First-principles data

Crystal	Symmetry	Case	expt.	Functional	Remark	Result
Ba4Ge19Zn4	R3c, No. 161	-	-	r²SCAN	-	calculated energy band gap 0.42 eV
Hf7O16Pd(021) slab	P1, No. 1	-	-	r²SCAN	may be polar	γ_surf 1.40 J m-2
BaGa2Te4	P4/nbm, No. 125	-	-	r2SCAN+rVV10	-	bulk elastic modulus 26 GPa
NaSr4Cu2Si2Cl3	R-3m	-	-	r2SCAN+rVV10	-	magnetic moment 0.00 μB per atom
Ba3HgMn4(SO4)8	P1	(111) surface	-	r2SCAN+U	-	γ_surf 0.46 J m-2
KRh2O4	Pmmn	-	-	r²SCAN	-	crystallographic density Dx 5.09 g cm⁻³; energy above the lowest-energy combination of other phases 1 meV atom⁻¹; cohesive energy (E_coh) 4.49 eV/atom; density of states at the Fermi level 0.47 per eV per atom
Ba2C3Gd2ISi6W6	P4/mmm, No. 123	-	-	r²SCAN	-	weighted surface energy of the Wulff shape 0.51 J m-2; percentage of total facet area from the dominant form in the equilibrium morphology 77 %; Wulff shape flatness 6.41; elongation of the equilibrium crystal habit 1; sphericity (Wulff construction) 0.55; energy of formation for a particle 5 nanometres in size -0.323 eV/atom
Br3IrPS4Sb	P-1, No. 2	Ir-site Mg (Mg_{Ir})	-	the study of a defect (r2SCAN+rVV10, against HSE06's band edges, with one trapped carrier's self-interaction removed)	-	ΔHf of the defect at EF = E_VBM + Eg/2 in its most favorable growth limit 0.37 eV
Ti2Co	I4/mmm	(103) surface	-	r²SCAN	-	γ_surf 2.10 J m-2
Au4BaPt	P6/mmm, No. 191	-	-	r²SCAN	-	calculated energy band gap 0.00 eV
SrCaBN2Cl	R3m	-	-	r2SCAN+U, at the ground state's structure	-	Ce(III) 5d level depth below EC (est.) 0.59 eV
Au3Lu3Sb4	I-43d, No. 220	-	-	r²SCAN	-	rigidity modulus 41 GPa; Young's modulus 108 GPa
Cd3Co3Sc4	P4/mmm, No. 123	-	-	r²SCAN	-	bulk elastic modulus 83 GPa
Al3Pd12Ta	P4/mmm, No. 123	-	-	r²SCAN	-	crystallographic density Dx 10.86 g cm⁻³; energy above the lowest-energy combination of other phases 22 meV atom⁻¹; cohesive energy (E_coh) 4.85 eV/atom; density of states at the Fermi level 0.46 per eV per atom
BCs3S3	R-3c, No. 167	-	-	r2SCAN0	-	ΔHf -1.24 eV/atom
IrLi2O3(131) slab	P2_1/m, No. 11	slab: large	-	the study of adsorption in HSE06 (starting from r2SCAN's structures)	-	HSE06 adsorption energy of CO -2.40 eV
Ba2Cl2Nb7O8	I4/mmm, No. 139	-	-	r²SCAN	-	weighted surface energy of the Wulff shape 0.37 J m-2; percentage of total facet area from the dominant form in the equilibrium morphology 78 %; Wulff shape flatness 7.18; elongation of the equilibrium crystal habit 1; sphericity (Wulff construction) 0.52; energy of formation for a particle 5 nanometres in size -2.324 eV/atom
Se2Ta3	I4/mmm, No. 139	-	-	r²SCAN	-	cell volume per atom 20.1 Å³ per atom
BiBO3	R-3c	(10-14) surface	-	r²SCAN	-	ionization potential 5.86 eV
CaO	P6_3/mmc, No. 194	-	CaO (Fm-3m): shear modulus = 81 GPa, Young's modulus = 181 GPa (polycrystal, 273 K)	r²SCAN	-	rigidity modulus 36 GPa; Young's modulus 96 GPa
Li2O6PbTe	R-3, No. 148	-	-	r2SCAN+rVV10	-	crystallographic density Dx 6.28 g cm⁻³; energy above the lowest-energy combination of other phases 39 meV atom⁻¹; cohesive energy (E_coh) 4.06 eV/atom
Bi7O48PdPtSc7Sr16(11-1) slab	P-1, No. 2	-	-	r²SCAN	may be polar	γ_surf 1.30 J m-2
Al2GeTe(102) slab	I-42d, No. 122	-	-	r2SCAN+rVV10	-	γ_surf 0.83 J m-2
AlLaO6Te	P-31c, No. 163	-	-	HSE	-	ΔHf -2.45 eV/atom
ZnV2O6	P-1	-	ZnV2O6 (C2): volume = 11.07 Å³/atom (diffraction)	r²SCAN	-	cell volume per atom 11.1 Å³ per atom
PtS4Ti	P3m1, No. 156	-	-	py-sc-fermi, on r2SCAN+rVV10's energies with HSE06's band edges	-	base-10 logarithm of the donor concentration in solid solution (atoms/cm³) 20.9; log₁₀(ne/cm⁻³) at 300 K 20.9; distance of the Fermi level below the conduction band edge (Ec − EF) at 300 K -0.06 eV
Ac3CSn(110) slab	Pm-3m, No. 221	-	-	r2SCAN+rVV10	-	vacuum work function 2.43 eV
Be5Cu15Mg13(0001) slab	P3m1, No. 156	slab: large	-	r²SCAN	-	Cl adsorption energy (r2SCAN) -1.98 eV; ΔE_OH* (r2SCAN) -1.90 eV; r2SCAN adsorption energy of Cl relative to that of OH -0.09 eV
Ce4O13Sr4	Pm, No. 6	-	-	r²SCAN	-	ΔHf -3.25 eV/atom
ScHfN2	I41/amd	-	-	r²SCAN	-	rigidity modulus 190 GPa; Young's modulus 454 GPa
Mo7O48PtTa16	Cm, No. 8	-	-	r2SCAN+U	the magnetic order is undecided	maximum on-site magnetic moment 1.84 μB; magnetisation μ0M 0.11 T; energy change from FM to the most stable non-FM ordering -4 meV per magnetic atom
LaNiSn2	Cmcm, No. 63	-	-	r²SCAN	-	ΔHf -0.70 eV/atom